Calculated properties

TiSi2O6 (C2), +2% equibiaxial strain in (100) by r2SCAN (remark: doubtful) → electron band mass 5.41 m0
Pb2CuTeO6 (I4/m), -1% equibiaxial strain in (001) by r2SCAN → ε⊥ (normal to the (001) plane) 1.489 %
rhombohedral BiAlO3 (R3c) by HSE06 → computed E_gap 3.96 eV
LuRu3Si2 (P6/mmm) by PET-MAD-S 1.6 (machine-learned potential) → enthalpy of formation -0.66 eV atom⁻¹
PbSi2C2Sn (P3m1), constrained to the GeSi2C2Sn lattice by PBE → N(E) within ~0.2 eV of EF 0.258 states/eV per atom
tetragonal TiH2, +1.6% biaxial strain in (001), no Poisson relaxation by PBEsol → lowest ω_opt(Γ) (< 0 if imaginary) 1090 cm-1
fluorite-type SrCl2 (Fm-3m) by PBE → Voigt-Reuss-Hill Poisson ratio ν_VRH 0.326, vL (polycrystal) 4.124 km/s, vt (polycrystal) 2.093 km/s, θD from the mean sound velocity 227.2 K [lab value: Poisson's ratio 0.327 (fluorite, 298 K, Hill average of single-crystal constants, Brillouin scattering elastic constants), longitudinal speed of sound 4.152 km/s (fluorite, 300 K, isotropic Hill average from single-crystal constants, pulse ultrasonic elastic constants), transverse speed of sound 2.178 km/s (fluorite, 300 K, Hill average from single-crystal constants, resonance), Debye temperature 238.4 K (fluorite, 300 K, from elastic constants, Hill average from single-crystal constants)]
NaAsF4 (R-3m) by PET-MAD-S 1.6 (machine-learned potential) (remark: without LO-TO splitting) → ω_max(Γ) 437 cm-1
BaTiO3 (Pm-3m), constrained to the PbTiO3 lattice by GW (G0W0 from PBE) → computed E_gap 3.24 eV [lab value: unstrained BaTiO3 (Pm-3m): band gap 3.41 eV (thermal gap from high-temperature equilibrium conductivity (above 600 C), conductivity minimum vs PO2)]
In3P2As (I-4m2) by PBEsol+D3 → ΔE vs. C222 order 0.464 meV/atom
WZ InP by LDA → elastic stiffness coefficient c33 138.1 GPa, elastic stiffness coefficient c44 27.56 GPa
Fe2Co2PtNi (P4mm) by SevenNet-0 (machine-learned potential) → volume 12.1 Å^3/atom
GaAl2As3 (P3m1) by HSE06@PBE → computed E_gap 1.67 eV
ordered Ga0.5Al0.5P0.875As0.125 (P3m1), uniaxially strained by -0.5% along [0001] by PBE+D3(BJ) → direction-averaged hole mass mh (harmonic mean) 0.297 m0
WC-type VN, under an applied pressure of 9 GPa by GFN1-xTB (tight binding) → enthalpy relative to the rock-salt phase 95.04 meV/atom
CdI2, free-standing 2D crystal, in-plane strain: -3%, biaxial by PBEsol+D3 → E_vac − E_CBM 3.49 eV
ordered Sn0.25Si0.75 (R3m) by GW (G0W0 from PBE) → computed minimum direct energy gap 0.816 eV
NbVC2 (R-3m), on the lattice of ZrVC2 by PBEsol → N(E) within ~0.2 eV of EF 0.479 states/eV per atom, average electron speed at the Fermi level 4.449 10⁵ m/s
BeZn2SSe2 (P3m1) by r2SCAN → volume 19.9 Å^3/atom
WMo3O12 (Pm), +2.4% biaxial strain in the (001) plane by rVV10 → maximum first-shell W–neighbour separation r_max 2.219 Å, ε⊥ (normal to the (001) plane) -3.366 %
CaSnHf2O6 (P4/mmm), under an applied pressure of 2 GPa by LDA → volume 13.2 Å^3/atom
WTaSb2 (P-6m2) by PBE → volume 20.7 Å^3/atom
InGa5P3As3 (Pm) by PBE (remark: doubtful: it includes the strain energy of another functional's geometry) → enthalpy of formation -0.34 eV atom⁻¹
GaBP2 (R3m), -4.5% biaxial strain in the (0001) plane by PET-OMat-S+D3(BJ) (machine-learned potential) → strain energy 43.67 meV/atom, mean biaxial stress (tension positive) -10.06 GPa
Pb2TiSnO6 (P4/mmm) by rSCAN (remark: doubtful: it includes the strain energy of another functional's geometry) → enthalpy of formation -2.08 eV atom⁻¹
CaAl2Si2 (P-3m1), +3% equibiaxial strain in (0001) by SevenNet-0 (machine-learned potential) → volume 21.8 Å^3/atom [lab value: unstrained CaAl2Si2 (P-3m1): volume 21.11 Å³/atom (diffraction)]
LiSe (P63/mmc) by GW (G0W0 from PBE) (remark: doubtful: the k-mesh, or the interpolation on it, may be too coarse) → computed E_gap 0.99 eV
Pt by r2SCAN → bulk elastic modulus 274 GPa [lab value: bulk modulus 278.3 GPa (fcc)]
InBAsP (Pmn2_1) by PBEsol → enthalpy of formation 0.01 eV atom⁻¹
ZnGeN2 (P21/c), +1.5% biaxial strain in the (001) plane by MACE-MPA-0 (machine-learned potential) → strain energy 4.557 meV/atom, mean biaxial stress (tension positive) 3.832 GPa
WSe3 (Pm-3m) by PBEsol → N(E) within ~0.2 eV of EF 0.683 states/eV per atom, average electron speed at the Fermi level 5.987 10⁵ m/s, VRH shear modulus G 31.72 GPa, aggregate Young's modulus Y (VRH) 84.57 GPa, elastic stiffness coefficient c11 190.2 GPa, elastic stiffness coefficient c12 31.64 GPa
ordered Mg0.25Cd0.25Zn0.5O (P3m1), P3m1 ordered phase, 10% dissimilar pairs by PBE → computed E_gap 0.36 eV